First-principles data

Task: estimate the r2SCAN result for MgSc3Mn2 (space group P4/mmm) (remark: doubtful: it relaxed to a cell whose proportions differ from the given one's by over 8%).
Answer: lowest optical phonon at the zone centre (negative if imaginary) 104.7 cm⁻¹

Task: estimate the PBEsol result for inverse spinel SnMg2O4 (space group Imma, #74).
Answer: lowest optical phonon at the zone centre (negative if imaginary) 116.6 cm⁻¹, mean electronic relative permittivity 3.538 and long-wavelength refractive index (mean over directions) 1.881

Q: What does PBEsol give for CdSr2O3 (space group I4/mmm, #139)?
A: The mean electronic relative permittivity is 4.807 and the long-wavelength refractive index (mean over directions) is 2.192.

Q: What does PET-OMat-S (machine-learned potential) give for NaMoTl2F6 (space group Fm-3m) (remark: without LO-TO splitting)?
A: The highest zone-center phonon is 493 cm⁻¹.

Q: What does BLYP+D3(BJ) give for Bi2CaO6 (space group P-31m, #162) (-0.5% biaxial strain in the (0001) plane) (remark: doubtful: it relaxed to a cell whose proportions differ from the given one's by over 8%)?
A: The energy relative to the unstrained cell is 0.438 meV/atom and the mean in-plane stress, positive in tension is -0.942 GPa.

Task: estimate the PBEsol result for YNi2Al3 (space group P6/mmm) (remark: without LO-TO splitting).
Answer: highest zone-center phonon 495 cm⁻¹

Q: What does HISS give for Cd2MgS2Te (space group P3m1, #156) (at 1.5 GPa)?
A: The lowest optical phonon at the zone centre (negative if imaginary) is 34.28 cm⁻¹.

Experiment gives CdO (Fm-3m) a volume of 12.95 Å³/atom (diffraction).
Q: What does TM give for B1 CdO?
A: The volume is 13.2 Å³ per atom.